{"compound": "wurtzite ZnS", "space_group": "P63mc", "system": "-0.5% uniaxial strain along [0001]", "method": "MS2", "atomic volume [Å3/atom]": 20, "measured": "unstrained ZnS (P63mc): volume 19.81 Å³/atom (diffraction)"}